{"compound": "rutile TiO2", "space_group": "P42/mnm", "method": "HSE", "volume per atom [Å^3/atom]": 10.3, "measured": "volume = 10.39 Å³/atom (300 K, diffraction)"}
{"compound": "CrB-type yttrium monosilicide", "method": "mBEEF", "near-Fermi-level density of states (DOS, window half-width ≈ 0.4 eV) [states/eV per atom]": 0.497}
{"compound": "hexagonal BaNiS₃", "space_group": "#194", "method": "GGA-PBEsol", "near-Fermi-level density of states (DOS, window half-width ≈ 0.4 eV) [states/eV per atom]": 0.510}
{"compound": "cubic MnCoPtGa", "space_group": "#216", "method": "PET-OMat-S (machine-learned potential)", "Poisson's ratio (Hill)": 0.344, "vL (polycrystal) [km s⁻¹]": 4.566, "polycrystalline shear wave velocity [km s⁻¹]": 2.229, "θD from the mean sound velocity [K]": 312.9}
{"compound": "VIrNiSi3", "space_group": "R3m", "method": "r2SCAN+rVV10", "formation energy from the elements [eV/atom]": -0.49}
{"compound": "delafossite copper aluminum oxide", "space_group": "#166", "method": "optB86b-vdW", "remark": "doubtful: it includes the strain energy of another functional's geometry", "formation energy from the elements [eV/atom]": -2.28}
{"compound": "tetragonal ZrNi₂Ge₂", "space_group": "#139", "method": "SevenNet-l3i5 (machine-learned potential)", "volume per atom [Å^3/atom]": 15.1}
{"compound": "trigonal Zr₂Mn₂GaGeC₂", "space_group": "#156", "system": "2/2 SL", "method": "GGA-PBEsol", "density [g/cm^3]": 7.124, "average nearest-neighbor distance [Å]": 2.242, "cell length a [Å]": 3.130, "lattice constant c [Å]": 25.20, "average distance from Ga to its 6 nearest neighbors [Å]": 2.787, "average distance from Ge to its 6 nearest neighbors [Å]": 2.705}
{"compound": "TaNbS4", "space_group": "P-3m1", "system": "4 + 4 superlattice", "method": "OFR2", "near-Fermi-level density of states (DOS, window half-width ≈ 0.4 eV) [states/eV per atom]": 0.674}
{"compound": "rhombohedral V₃Mo₃Si₂", "space_group": "#155", "system": "1/1 SL", "method": "LDA", "near-Fermi-level density of states (DOS, window half-width ≈ 0.4 eV) [states/eV per atom]": 0.518}
{"compound": "cubic Ag₃Pt", "space_group": "#221", "method": "r²SCAN", "remark": "doubtful", "near-Fermi-level density of states (DOS, window half-width ≈ 0.4 eV) [states/eV per atom]": 0.258}
{"compound": "BaSrS6", "space_group": "Pc", "system": "2 + 2 superlattice", "method": "GGA-PBEsol", "direction-averaged hole mass mh (harmonic mean) [m0]": 0.967}
{"compound": "tetragonal Mo₂RhCo", "space_group": "#139", "method": "GGA-PBEsol", "formation energy from the elements [eV/atom]": -0.08}
{"compound": "AgCu2", "space_group": "Cmcm", "method": "EAM (force field)", "remark": "doubtful: it relaxed to a cell whose proportions differ from the given one's by over 8%", "θD from the mean sound velocity [K]": 216.9}
{"compound": "orthorhombic In₃Ga₃P₄As₂", "space_group": "#21", "system": "1/1 SL", "method": "MS2", "computed energy gap [eV]": 0.96}
{"compound": "tetragonal LaYCo₂Bi₄", "space_group": "#99", "system": "1/1 SL", "method": "EV93", "net magnetization [μ_B/atom]": 0.25}
{"compound": "orthorhombic Ta₃Ga", "space_group": "#63", "method": "GGA-PBEsol", "reflectivity at 589 nm [%]": 53.23, "refractive index n (λ = 589 nm)": 3.339, "refractive index n (λ = 193 nm)": 1.619}
{"compound": "hexagonal aluminum antimonide", "space_group": "#194", "method": "OFR2", "volume per atom [Å^3/atom]": 23.1, "measured": "AlSb (F-43m): volume = 28.86 Å³/atom (diffraction)"}
{"compound": "monoclinic Al₂SeSCl₂", "space_group": "#6", "method": "HSE06+D3", "⟨dNN⟩ for Cl [Å]": 2.078}
{"compound": "cubic Cu₃FeSe₄", "space_group": "#215", "method": "r²SCAN", "near-Fermi-level density of states (DOS, window half-width ≈ 0.4 eV) [states/eV per atom]": 0.476, "spin polarisation near the Fermi level [%]": 61.87, "G_VRH [GPa]": 17.60, "E_VRH [GPa]": 45.13, "elastic constant C11 [GPa]": 58.57, "elastic constant C12 [GPa]": 22.50}
{"compound": "orthorhombic NiIrGe₂", "space_group": "#26", "system": "1/1 SL", "method": "HSE", "computed energy gap [eV]": 0.00}
{"compound": "chalcopyrite magnesium silicon arsenide", "method": "PBEsol+D3(BJ)", "direction-averaged hole mass mh (harmonic mean) [m0]": 0.224}
{"compound": "tetragonal MgPbBi₂", "space_group": "#123", "method": "r²SCAN", "near-Fermi-level density of states (DOS, window half-width ≈ 0.4 eV) [states/eV per atom]": 0.482}
{"compound": "cubic Be₄CoAl", "space_group": "#216", "method": "HSE", "cell length a [Å]": 5.915, "density [g/cm^3]": 3.914, "average nearest-neighbor distance [Å]": 2.201, "average distance from Co to its 16 nearest neighbors [Å]": 2.478}
{"compound": "Pb2CdS3", "space_group": "Immm", "method": "HSE", "volume per atom [Å^3/atom]": 24.5}
{"compound": "cubic TiPdNiAl", "space_group": "#216", "method": "RPA@r2SCAN", "formation energy from the elements [eV/atom]": -0.65}
{"compound": "tetragonal Pt₄CoNi", "space_group": "#129", "system": "2/2 SL", "method": "GGA-PBEsol", "volume per atom [Å^3/atom]": 13.6}
{"compound": "hexagonal CeAuSi", "space_group": "#186", "method": "GGA-PBEsol", "density [g/cm^3]": 9.552, "average nearest-neighbor distance [Å]": 2.699, "cell length a [Å]": 4.266, "lattice constant c [Å]": 8.057, "average distance from Si to its 3 nearest neighbors [Å]": 2.463}
{"compound": "tetragonal SrMgPF", "space_group": "#129", "method": "PET-MAD-S 1.6+D3(BJ) (machine-learned potential)", "volume per atom [Å^3/atom]": 19.4}
{"compound": "tetragonal ZrNbFe", "space_group": "#123", "system": "1/1 SL", "method": "PBEsol+DMFT", "largest local d moment surviving at long times in the paramagnet [μ_B]": 0.744, "largest unscreened (instantaneous) d-shell local moment [μ_B]": 1.892, "quasiparticle mass enhancement factor m*/mb": 1.669}
{"compound": "trigonal Li₂TaNbO₄", "space_group": "#164", "system": "2/2 SL", "method": "TASK", "electron band mass [m0]": 2.00}
{"compound": "Nb2IrPtSi2", "space_group": "Pmc21", "system": "1 + 1 superlattice", "method": "GGA-PBEsol", "volume per atom [Å^3/atom]": 14.8}